Computed values

compound & symmetry & case & theory & remark & highest-frequency Γ mode without LO–TO splitting [cm^-1] & measured \\
\hline
ordered Sr0.5Ca0.5Sb2O6 & No. 162 & - & MACE-MPA-0 (machine-learned potential) & without LO-TO splitting & 642 & - \\
Hg2AsBr & R3m & on the lattice of Hg2AsI & PBE+D3(BJ) & doubtful: differences from other cells or methods may come from unequal k-meshes, smearings or other settings; without LO-TO splitting & 181 & - \\
As2Mg3 & No. 224 & - & PBEsol & without LO-TO splitting & 355 & - \\
zincblende BeSe & No. 216 & [110], [001] shear strain component = +3% & PBEsol & without LO-TO splitting & 519 & BeSe (F-43m): highest zone-centre phonon 501 cm⁻¹ (film, Raman scattering) \\
rocksalt ClCs & No. 225 & - & PET-OMAD-S (machine-learned potential) & without LO-TO splitting & 96 & ClCs (Pm-3m): highest zone-centre phonon 101 cm⁻¹ (film, far-infrared transmission) \\
ordered GaP0.25As0.75 & No. 38 & +3% (001) biaxial strain, out-of-plane dimension fixed & PET-OMat-S (machine-learned potential) & without LO-TO splitting & 297 & - \\
ordered Cd0.5Mg0.5S0.5Se0.5 & No. 156 & - & vdW-DF-cx & without LO-TO splitting & 322 & - \\
rutile TiO2 & P42/mnm & +2% uniaxial strain along [001] & MACE-MPA-0 (machine-learned potential) & without LO-TO splitting & 761 & unstrained TiO2 (rutile, P42/mnm): highest zone-centre phonon 826 cm⁻¹ (Raman-active B2g mode) \\
AgCu2Pt & No. 10 & - & EAM (force field) & without LO-TO splitting & 249 & - \\
HfSSe & No. 156 & under uniaxial strain of -1.5% in the [0001] direction & PBE+D3(BJ) & without LO-TO splitting & 304 & - \\
Be4GaRe & No. 216 & - & MACE-MPA-0 (machine-learned potential) & without LO-TO splitting & 636 & - \\
B3 OZn & - & - & PBE & without LO-TO splitting & 356 & OZn (P63mc): highest zone-centre phonon 552 cm⁻¹ (the silent B1 mode, at 10 K, by inelastic neutron scattering, on a single crystal) \\
epsilon-FeSi & P213 & - & PBEsol & without LO-TO splitting & 482 & highest zone-centre phonon 436 cm⁻¹ (cubic B20, Raman scattering) \\
MgPbSeTe & No. 160 & - & r²SCAN & without LO-TO splitting & 201 & - \\
Au4BiIn & No. 146 & - & PBEsol & without LO-TO splitting & 185 & - \\
ordered Ta1.5Nb0.5TiC3 & No. 5 & - & MACE-MPA-0 (machine-learned potential) & without LO-TO splitting & 723 & - \\
In3P2As & Pmm2 & - & GFN1-xTB (tight binding) & without LO-TO splitting & 345 & - \\
Al3HgLa & No. 107 & - & PET-MAD-S 1.6 (machine-learned potential) & without LO-TO splitting & 336 & - \\
bulk Janus 3R-MoSSe & - & under uniaxial strain of +2% in the [11-20] direction & PBE+D3(BJ) & without LO-TO splitting & 434 & MoSSe (Janus 2H-type monolayer, P3m1): highest zone-centre phonon 441 cm⁻¹ (monolayer, 298 K, Raman) \\
zincblende GaN & - & uniaxially strained by +1.5% along [111], zero transverse strain & MACE-MPA-0 (machine-learned potential) & without LO-TO splitting & 490 & unstrained GaN (F-43m): highest zone-centre phonon 552 cm⁻¹ \\
ordered In1.5Al0.5O3 & No. 146 & - & PBE & without LO-TO splitting & 607 & - \\
InBN2 & P3m1 & - & PET-OMAD-S (machine-learned potential) & without LO-TO splitting & 1132 & - \\
wurtzite InP & - & - & Vashishta (force field) & without LO-TO splitting & 358 & InP (zinc blende, F-43m): highest zone-centre phonon 305 cm⁻¹ (single crystal, 300 K, Raman scattering) \\
AlIn5Li6 & No. 156 & - & SevenNet-0 (machine-learned potential) & without LO-TO splitting & 274 & - \\